α-MnMoO4 by DFT-HSE06 (remark: not the ground state) -> calculated widest gap near the Fermi level 3.077 eV, calculated gap between filled and empty levels 3.077 eV, largest spin moment on one atom 4.556 μB
NaFeSe2O8 (space group C2/m), Cl substitutional on O (site 3 of 3), 1 in every 24 substituted by DFT-r2SCAN -> calculated widest gap near the Fermi level 1.434 eV, calculated gap between filled and empty levels 0.000 eV
lanthanum lead tin oxide (La2PbSnO6) (space group R3), neutral La vacancy defect (site 2 of 2), 40-site supercell by DFT-HSE06 -> calculated widest gap near the Fermi level 2.060 eV, calculated gap between filled and empty levels 0.000 eV
2H-BaNiO3 (space group P63/mmc), Mo substitutional on Ni, 12.5% Mo substitution by r²SCAN+rVV10 -> calculated widest gap near the Fermi level 0.753 eV, calculated gap between filled and empty levels 0.753 eV
ordered Ga0.875Al0.125As (space group Fmm2) by revM06 -> calculated widest gap near the Fermi level 3.210 eV, calculated gap between filled and empty levels 3.210 eV
LiTaIrAl (space group F-43m), neutral Ta vacancy, 32-atom cell by DFT (LDA) -> calculated widest gap near the Fermi level 0.323 eV, calculated gap between filled and empty levels 0.000 eV
BaTa2O6 (space group P4/mmm), neutral Ta vacancy, 36-atom cell by B3PW91 (remark: doubtful: the moment doesn't fit the electron count, so bands are partly filled on this k-mesh) -> calculated widest gap near the Fermi level 1.722 eV, calculated gap between filled and empty levels 0.000 eV, net spin moment of the cell 0.500 μB, largest spin moment on one atom 1.424 μB [experiment: undoped BaTa2O6 (orthorhombic): band gap = 4.1 eV]
orthorhombic CaTiO3 (space group Pnma), Lu substitutional on Ca, 1 in every 8 substituted by optB88-vdW -> calculated widest gap near the Fermi level 2.652 eV, calculated gap between filled and empty levels 0.000 eV [experiment: undoped CaTiO3 (orthorhombic perovskite, Pnma): band gap = 3.5 eV]
As2Se5 (space group Fdd2), P substituting for As, 1 in 12 by DFT-HSE06 (remark: doubtful: the cells may differ in a second way, such as a distortion that only some of them made, so their differences needn't come from the stated change) -> calculated widest gap near the Fermi level 2.534 eV, calculated gap between filled and empty levels 2.534 eV
Ag2In2S3Se (space group C2), Cl substitutional on S (site 1 of 2), 1 in every 12 substituted by DFT-r2SCAN -> calculated widest gap near the Fermi level 0.678 eV, calculated gap between filled and empty levels 0.000 eV
Na2H4AlO4Cl (space group P4/nmm), N substitutional on O, 1 in every 16 substituted by evGW0@r²SCAN (remark: doubtful) -> calculated widest gap near the Fermi level 5.857 eV
SrMnTeO6 (space group P312), neutral Kr interstitial, 27-atom cell by GW (G0W0 from r²SCAN) -> calculated widest gap near the Fermi level 3.728 eV, calculated gap between filled and empty levels 3.728 eV